Computed values

* HfSn (space group P213): DFT-PBEsol lattice constant a 5.592 Å, density 11.29 g/cm³, mean distance to the nearest neighbour 2.906 Å, shortest distance from Sn to another atom 2.906 Å [experiment: a = 5.594 Å (FeSi type (B20))]
* Sn3S5Se (space group #156): HSE06@PBE theoretical smallest direct gap 1.917 eV
* Ga3Zn (space group #221): AM05 volume 16.5 Å³ per atom
* Ba3Ti2SnO9 (space group #38), +2.4% uniaxial strain along [001]: DFT-PBE (remark: doubtful) hole mass (harmonic mean over directions) 1.491 m_e
* Fe3CoNi (space group #160), at 1.5 GPa: DFT-PBEsol change in volume -1.038 %
* Fe3Co3Ni2 (space group #47), at 2 GPa: PET-OMat-S (machine-learned potential) volume 11.0 Å³ per atom
* Pb2SnSe2Te (space group #71): DFT-r2SCAN formation energy -0.52 eV per atom
* ScIn2GaN4 (space group #156): PET-MAD-S 1.6 (machine-learned potential) lowest optical phonon at the zone centre (negative if imaginary) 66.88 cm⁻¹
* HfSn2SiO8 (space group #65), +1.5% biaxial strain in the (001) plane: DFT-PBE hole mass (harmonic mean over directions) 1.988 m_e, energy relative to the unstrained cell 4.952 meV/atom, mean in-plane stress, positive in tension 4.476 GPa
* Na2LiSbO4 (space group P-6m2), +1% biaxial strain in the (0001) plane: DFT-PBEsol lattice constant a 3.638 Å, lattice constant c 9.151 Å, density 3.779 g/cm³, mean distance to the nearest neighbour 2.076 Å, shortest distance from Sb to its first shell of neighbours 1.872 Å, longest distance from Sb to its first shell of neighbours 2.100 Å
* cubic BZO (space group #221), +3% biaxial strain in the (001) plane: DFT-HSE06 theoretical band gap 4.34 eV [experiment: unstrained BaZrO3 (cubic perovskite, Pm-3m): band gap 5.3 eV]
* Si2CN4 (space group #41), -1% biaxial strain in the (001) plane: DFT-PBE longest distance from Si to its first shell of neighbours 1.733 Å, strain normal to the (001) plane 0.382 %
* 14H-silicon carbide, +1.6% uniaxial strain along [11-20], other dimensions held: DFT-PBEsol energy relative to the unstrained cell 3.918 meV/atom, uniaxial stress, positive in tension 7.557 GPa
* cubic strontium hafnate: DFT-r2SCAN theoretical band gap 4.35 eV [experiment: band gap 6.1 eV (cubic perovskite)]
* B1 table salt, -1.5% uniaxial strain along [111]: DFT-PBEsol volume 21.8 Å³ per atom [experiment: unstrained NaCl (Fm-3m): volume 22.19 Å³/atom (diffraction)]
* YSc2GaN4 (space group I-4m2): PET-OMAD-S (machine-learned potential) formation energy -1.43 eV per atom
* wurtzite aluminium phosphide (space group #186), +2% uniaxial strain along [1-100], other dimensions held: BLYP lowest optical phonon at the zone centre (negative if imaginary) 113.8 cm⁻¹
* Ge2SnSiO8 (space group Immm): DFT-PBEsol longest distance from Sn to its first shell of neighbours 2.030 Å
* SnSiC2 (space group #187): rev-vdW-DF2 formation energy 1.08 eV per atom
* CuZr (space group #8), -1% biaxial strain in the (100) plane: DFT-PBE volume 17.5 Å³ per atom
* rutile-type ZrO2 (space group P42/mnm): PET-MAD-S 1.6 (machine-learned potential) lowest optical phonon at the zone centre (negative if imaginary) 105.2 cm⁻¹
* V2CN (space group P-3m1), -1% uniaxial strain along [0001]: DFT-PBEsol density of states within about 0.2 eV of the Fermi level 0.796 states/eV per atom, spin polarisation near the Fermi level -7.53 %, largest spin moment on one atom 0.367 μB, energy relative to the unstrained cell 1.838 meV/atom, uniaxial stress, positive in tension -6.620 GPa
* PbSnNF, sheet: WC (remark: doubtful: it relaxed to a cell whose proportions differ from the given one's by over 8%) density of states within about 0.2 eV of the Fermi level 0.498 states/eV per atom
* dhcp elemental silver: DFT-r2SCAN volume 17.3 Å³ per atom [experiment: volume 18.04 Å³/atom (diffraction)]
* BaHgS2 (space group #166): DFT-PBE mean electron effective mass 0.39 electron masses
* Pb2Si3C5 (space group Cm): PET-OMat-S (machine-learned potential) bulk modulus 149 GPa
* TiNbAlC (space group #187): PET-MAD-S 1.6 (machine-learned potential) volume 14.1 Å³ per atom
* AuIn2Sn2 (space group #139): optB88-vdW (remark: without LO-TO splitting) highest zone-center phonon frequency 105 cm⁻¹
* GaAl3O6 (space group Pm), +2.4% biaxial strain in the (001) plane: PET-OMAD-S (machine-learned potential) energy relative to the unstrained cell 16.77 meV/atom, mean in-plane stress, positive in tension 11.21 GPa
* Mg2Zn3O5 (space group #44), +1.5% biaxial strain in the (010) plane: DFT-PBEsol hole mass (harmonic mean over directions) 1.190 m_e, energy relative to the unstrained cell 3.526 meV/atom, mean in-plane stress, positive in tension 3.358 GPa
* CoPtCu2 (space group #10): EAM (force field) (remark: without LO-TO splitting) highest zone-center phonon frequency 282 cm⁻¹
* MnRuAs (space group P-62m), -1% biaxial strain in the (0001) plane: DFT-PBE strain normal to the (0001) plane 1.059 %